Computed values

According to revTPSS, Zr3Mo (space group Immm) has an electronic density of states near the Fermi level (within about 0.2 eV) of 1.048 states/eV per atom and a mean Fermi speed of 3.585 10⁵ m/s.
According to N12, tetragonal MgTiZn (space group No. 129) has a calculated band gap of 0.00 eV.
At the SevenNet-0 (machine-learned potential) level, tetragonal MoCu₄Al₃ (space group No. 123) (with the lattice vectors of MoRu₄Al₃) (remark: without LO-TO splitting) shows an ω_max(Γ) of 277 cm⁻¹.
According to OFR2, orthorhombic Ti₄RhCu (space group No. 65) has an electronic density of states near the Fermi level (within about 0.2 eV) of 0.544 states/eV per atom.
According to SCAN+rVV10, orthorhombic SnGeSeTe (space group No. 26) has a conduction-band effective mass of 0.29 m0.
As measured, Li2O (Fm-3m) has a volume of 8.23 Å³/atom (diffraction). At the r²SCAN level, Li2O (space group Pnma) shows a volume of 7.6 Å^3/atom.
According to HSE06, orthorhombic SnGeMo₂O₈ (space group No. 44) (remark: not the ground state) has a net magnetization of 0.33 μB per atom.
At the PET-OMAD-S (machine-learned potential) level, orthorhombic MgZr₃N (space group No. 47) (-2.4% isotropic strain within the (100) plane) (remark: without LO-TO splitting) shows an ω_max(Γ) of 593 cm⁻¹.
At the LDA level, tetragonal MgNbPt₂ (space group No. 123) shows a volume of 15.2 Å^3/atom.
When unstrained Ru (P63/mmc) is measured, a = 2.704, c = 4.279 Å (293 K, graphical extrapolation from 303 K, X-ray diffraction) and the density is 12.36 g/cm³ (298 K, X-ray). At the r²SCAN level, hcp Ru (space group P63/mmc) (-1.5% uniaxial strain along [0001]) shows a cell parameter a of 2.712 Å, a lattice parameter c of 4.205 Å, a theoretical density of 12.53 g/cm^3, an average nearest-neighbor distance ⟨d_NN⟩ of 2.621 Å, a minimum distance from Ru to its nearest neighbors of 2.621 Å and a longest Ru bond length in the first coordination shell of 2.712 Å.
According to HSE06, Cs4Au4Se2TeS (space group Imm2) (remark: without LO-TO splitting) has an ω_max(Γ) of 327 cm⁻¹.
At the SevenNet-l3i5 (machine-learned potential) level, rhombohedral SrIrZn₂ (space group No. 160) (-3% isotropic strain within the (0001) plane) shows an E_strain of 25.05 meV per atom and a half-trace of the in-plane stress tensor (compression negative) of -5.870 GPa.
According to HSE06, tetragonal Hf₄RhGa (space group No. 123) has an E_form of -0.56 eV per atom.
At the HSE06+D3(BJ) level, trigonal Ga₆Se₅S (space group No. 156) (remark: without LO-TO splitting) shows an ω_max(Γ) of 340 cm⁻¹.
At the HSE06 level, tetragonal Ta₃CrMo₂ (space group No. 123) (with the lattice vectors of Ta₃WMo₂) shows an electronic density of states near the Fermi level (within about 0.2 eV) of 0.743 states/eV per atom.
At the HSEsol+SOC level, Sr2MgAlIn2 (space group Cm) (+0.75% uniaxial strain along [010]) shows a calculated band gap of 0.00 eV.
At the r²SCAN level, orthorhombic Au₂GeSSe₂ (space group No. 36) shows a volume of 27.4 Å^3/atom.
According to PBEsol, orthorhombic ordered Hf₀.₅Ti₀.₅Nb₃ (space group No. 65) has a minimum optical phonon frequency ω_min at the Γ point (imaginary modes negative) of 63.18 cm⁻¹.
At the PBEsol level, orthorhombic Sc₂TiN₂ (space group No. 71) (with the lattice vectors of Sc₂ZrN₂) shows an electron-phonon coupling parameter of 0.473 and an electron mean free path at room temperature of 3.414 nm.
According to PET-OMat-S (machine-learned potential), Cd6Te5Se (space group Cm) has a compression modulus of 36 GPa.
According to TASK, Cs6OTe2 (space group P-3m1) has a calculated band gap of 3.94 eV.
Measurements on unstrained ZnS (P63mc) find a volume of 19.81 Å³/atom (diffraction). At the r²SCAN level, hexagonal ZnS (+2% isotropic strain within the (10-10) plane) shows a volume of 20.0 Å^3/atom.
According to LDA, rhombohedral InGaZnO₄ (space group No. 160) (external pressure of 2.5 GPa) has a volume of 11.2 Å^3/atom.
According to LDA, AgGa3As2Te2 (space group P-4m2) (remark: without LO-TO splitting) has an ω_max(Γ) of 258 cm⁻¹.